Calculated properties

DFT-r2SCAN predicts that Ti3PtC2 [No. 194] has a volume of 12.1 Å³/atom. DFT-PBE gives BaY3Pb2 [No. 129] a volume of 34.2 Å³/atom. r2SCAN+rVV10 gives ThN2H2 [No. 11] a volume of 12.0 Å³/atom. DFT-r2SCAN predicts that Hf2CoCuGe2 [No. 156] has a volume of 15.7 Å³/atom. DFT-PBE predicts that LaLuTe3 [Cmcm] has a volume of 33.2 Å³/atom. DFT-PBE predicts that Ti3Sn2C2 [P-3m1] has a volume of 15.2 Å³/atom. DFT-r2SCAN predicts that Ta3Ir2Pd7 [No. 12] has a volume of 15.1 Å³/atom. DFT-r2SCAN gives Zr2WB6 [P6/mmm] a volume of 9.7 Å³/atom. DFT-r2SCAN predicts that NaAgSc2O4 [No. 164] has a volume of 12.7 Å³/atom. DFT-r2SCAN predicts that fluorite-type lutetium dihydride [No. 225] (no spin) has a volume of 10.4 Å³/atom. When LuH2 (Fm-3m) is measured, the volume is 10.62 Å³/atom (diffraction). HSE06+D3 gives ordered Ga0.5Al0.5Se [No. 160] a volume of 23.7 Å³/atom. r2SCAN+rVV10 gives Cs2PdI2Cl4 [No. 139] a volume of 32.0 Å³/atom. In experiments on it, the volume is 33.15 Å³/atom (diffraction). DFT-r2SCAN predicts that Cu2ZrGeS4 [No. 8] has a volume of 18.6 Å³/atom. DFT-r2SCAN predicts that Cs3NbF8 [No. 121] has a volume of 19.3 Å³/atom. r2SCAN+rVV10 predicts that InCrO4Cl [No. 12] has a volume of 16.5 Å³/atom. DFT-r2SCAN predicts that AcAuTl [No. 216] has a volume of 31.5 Å³/atom. r2SCAN+rVV10 gives SrSnAs2 [R-3m] a volume of 26.2 Å³/atom. DFT-r2SCAN predicts that MgNi3B [No. 221] has a volume of 11.2 Å³/atom. DFT-r2SCAN predicts that La(OH)2Cl [No. 11] has a volume of 13.4 Å³/atom. DFT-PBE predicts that Pa3O4N2Br [No. 166] has a volume of 15.4 Å³/atom. DFT-r2SCAN gives Ce2N2Te [No. 139] a volume of 20.4 Å³/atom. vdW-DF3-opt2 gives Th3N2S2F2 [I-4m2] a volume of 17.1 Å³/atom. r2SCAN+rVV10 gives Rb6Ba3P4S16 [No. 81] a volume of 28.4 Å³/atom. DFT-r2SCAN predicts that ZrNiP [No. 194] has a volume of 14.7 Å³/atom. DFT-PBE gives AcPd2In3 [No. 191] a volume of 23.5 Å³/atom. DFT-PBE gives K2Pt2Sn [No. 71] a volume of 27.6 Å³/atom. r2SCAN+rVV10 predicts that orthorhombic tungsten telluride has a volume of 26.3 Å³/atom. r2SCAN+rVV10 gives TlGeF7 [No. 10] a volume of 13.0 Å³/atom. r2SCAN+rVV10 predicts that Al4As2Se3 [No. 44] has a volume of 24.0 Å³/atom. r2SCAN+rVV10 gives CaRh2B2 [No. 70] a volume of 14.3 Å³/atom. Experimentally, CaRh2B2 (Fddd) has a volume of 14.29 Å³/atom (diffraction). HSE06+D3 predicts that CuGaI2 [P3m1] has a volume of 30.1 Å³/atom. DFT-r2SCAN gives CdTaF7 [No. 74] a volume of 18.5 Å³/atom.